Calculated properties

With DFT (LDA), we obtain for As$_2$TeSeCl$_2$ [P$\bar{1}$, #2] (remark: doubtful: it includes the strain energy of another functional's geometry) an AsSeCl–AsTeCl mixing energy (C2/m endmembers as reference) of 5.192 meV atom⁻¹.
With DFT-PBEsol, we obtain for NiPd$_5$GeSi$_2$ [Amm2, #38] a crystal density of 9.684 g/cm3, a mean nearest-neighbour (NN) spacing of 2.404 angstrom, an a-axis length of 3.460 angstrom, a length of lattice vector b of 11.25 angstrom, a lattice parameter c of 6.337 angstrom and a mean distance d$_{avg}$ of the 4 nearest atoms from the Ni site of 2.346 angstrom.
Calculations on MgInZr$_8$Cu$_2$ [I4/mmm, #139] with DFT-PBEsol yield a v$_L$ (polycrystal) of 4.745 km s⁻¹, a transverse elastic wave velocity in the polycrystal of 2.475 km s⁻¹ and an elastic Debye temperature θ$_D$ of 302.4 K.
With DFT-PBEsol, we obtain for ordered Mg$_{0.25}$Zn$_{0.75}$O [Pmm2, #25] a min. optical phonon freq. at Γ (imag. as negative) of 93.69 cm^-1, a direction-averaged lattice contribution to the thermal conductivity at 300 K of 28.49 W/(m·K) and an average lattice thermal conductivity of the isotopically pure crystal at 300 K of 30.71 W/(m·K).
With MACE-MPA-0 (machine-learned potential), we obtain for Ag2HgSnS2Te2 [C2] an elastic Debye temperature θ$_D$ of 142.5 K.
Calculations on Ba$_2$VO$_4$ [I4/mmm, #139] with PBEsol+DMFT yield a max. long-lived d moment (PM state) of 0.960 μB and a largest instantaneous d-shell magnetic moment of 1.558 μB.
Calculations on Nd$_3$SiN [Pm$\bar{3}$m, #221] with DFT-PBEsol (remark: doubtful) yield a N(E) within ~0.2 eV of E$_F$ of 5.007 states/eV per atom.
Calculations on InCu [P63/mmc] (at 5 GPa) with DFT-HSE06 yield a min. optical phonon freq. at Γ (imag. as negative) of 107.1 cm^-1.
With DFT-HSE06, we obtain for NaC$_2$O$_2$ [C2/m, #12] a computed min. direct gap of 3.839 eV.
With DFT-PBEsol, we obtain for Ti$_3$MnAu$_8$ [Immm, #71] (remark: doubtful: it relaxed to a cell whose proportions differ from the given one's by over 8%) a ΔE$_f$ of -0.4 eV/atom.
Calculations on Sr$_2$CuO$_2$Cl [R$\bar{3}$m, #166] with DFT-PBEsol yield an electron effective mass of 0.63 mₑ.
Calculations on rubidium hexafluorotantalate (RbTaF$_6$) [Fm$\bar{3}$m, #225] (uniaxial strain ∥ [001]: +2%) with WC yield a ΔE vs. the undeformed cell of 1.188 meV atom⁻¹ and a σ$_{uniaxial}$ (tensile > 0) of 0.635 GPa.
With AM05, we obtain for Co$_2$PtNi [I4/mmm, #139] (-3% (100) biaxial strain) a N(E) within ~0.2 eV of E$_F$ of 1.223 states/eV per atom, a ⟨v$_F$⟩ of 2.766 10⁵ m/s, a spin polarization near the Fermi level of -73.15 % and a highest spin moment of any atom of 1.758 μB.
With DFT-PBEsol, we obtain for Mg$_2$TiCu [I4/mmm, #139] a min. optical phonon freq. at Γ (imag. as negative) of 79.37 cm^-1, a phonon-limited in-plane resistivity ρ$_{ab}$ at 300 K of 37.05 μΩ-cm, a phonon-limited resistivity along the c axis at 300 K of 46.89 μΩ-cm, an electron-phonon coupling strength λ of 0.330 and an electron MFP at 300 K of 6.069 nm.
Calculations on iron (Fe) [Fm$\bar{3}$m, #225] with DFT (LDA) (remark: doubtful) yield a V/N of 10 Å³/atom. Measurements on it find a volume of 11.58 Å³/atom (diffraction).
With DFT-PBEsol, we obtain for La$_2$PtSe [R$\bar{3}$m, #166] a C$_{33}$ of 121.7 GPa, a C$_{44}$ of 24.49 GPa, a direction-averaged Drude plasma frequency of 2.550 eV, an ω$_p$ (basal plane) of 2.867 eV, a bare c-axis plasma frequency ω$_p$,c of 1.752 eV and a direction-averaged resistivity scaling figure of merit (ρ$_{0λ}$) of 32.39 10⁻¹⁶ Ω m².
With rMS-RPBEl, we obtain for RuRh$_3$Al$_4$ [P4/mmm, #123] a ΔE$_f$ of -1.1 eV/atom.
With HSE06+D3(BJ), we obtain for Pt3Te5Se [R3] a ΔE$_f$ of -0.5 eV/atom.
With DFT-r2SCAN, we obtain for Co$_6$In$_2$CN [Fm$\bar{3}$m, #225] a N(E) within ~0.4 eV of E$_F$ of 0.429 states/eV per atom, a spin polarization near the Fermi level of -32.44 %, an ω$_{max}$(Γ) of the simulation cell of 628.1 cm^-1 and a highest spin moment of any atom of 1.202 μB.
With AM05, we obtain for Ti$_2$Mo$_2$C$_3$ [C2/m, #12] (+2.25% (001) biaxial strain) a V/N of 11 Å³/atom.
With Stillinger-Weber (force field), we obtain for Hg5S2Se3 [R3m] a min. optical phonon freq. at Γ (imag. as negative) of 27.44 cm^-1.
With SevenNet-l3i5 (machine-learned potential), we obtain for monoclinic Ag2BeBrI3 [Cm] a V/N of 35 Å³/atom.
Calculations on HgPbSSe [P6$_3$mc, #186] with DFT-HSE06 yield a V/N of 32 Å³/atom.
Calculations on ordered KLiSe$_{0.5}$Te$_{0.5}$ [P4mm, #99] with MS-PBEl yield a ΔE$_f$ of -1.2 eV/atom.
With DFT-r2SCAN, we obtain for Na$_3$Sr$_2$CaAsSb$_2$ [Amm2, #38] a harmonic mean of the directional hole effective masses of 0.306 mₑ, an ω$_{max}$(Γ) of the simulation cell of 212.5 cm^-1 and a Na$_3$Sr$_3$AsSb$_2$–Na$_3$Ca$_3$AsSb$_2$ mixing energy (P$\bar{6}$2m endmembers as reference) of 1.661 meV atom⁻¹.
With DFT-r2SCAN, we obtain for LiMgHgP [F$\bar{4}$3m, #216] a harmonic mean of the directional hole effective masses of 0.103 mₑ.
With DFT-PBEsol, we obtain for Sc3PtIn2 [P4/mmm] a V/N of 20 Å³/atom.
Calculations on indium monotelluride (InTe) [Fm$\bar{3}$m, #225] with DFT-r2SCAN (remark: without LO-TO splitting) yield a highest-frequency Γ mode without LO–TO splitting of 82 cm^-1.
Calculations on CdIr$_2$Sn$_2$ [P$\bar{3}$m1, #164] with OFR2 yield a V/N of 19 Å³/atom.
Calculations on Ga$_2$BP$_3$ [P3m1, #156] with DFT-PBEsol yield a min. optical phonon freq. at Γ (imag. as negative) of 74.08 cm^-1.
Calculations on Mn2CoGe [F-43m] (-1.5% uniaxial strain along [001]) with CHGNet 0.3.0 (machine-learned potential) yield a min. optical phonon freq. at Γ (imag. as negative) of -50.67 cm^-1.
Calculations on BeCd3SeTe3 [P3m1] with DFT-PBEsol (remark: doubtful) yield a direction-averaged optical dielectric constant of 8.222, a direction-averaged lattice contribution to the thermal conductivity at 300 K of 3.523 W/(m·K), a κ$_L$ perpendicular to c at 300 K of 3.797 W/(m·K), a c-axis lattice thermal conductivity at 300 K of 2.975 W/(m·K), an average lattice thermal conductivity of the isotopically pure crystal at 300 K of 3.593 W/(m·K) and a direction-averaged n(0) of 2.868.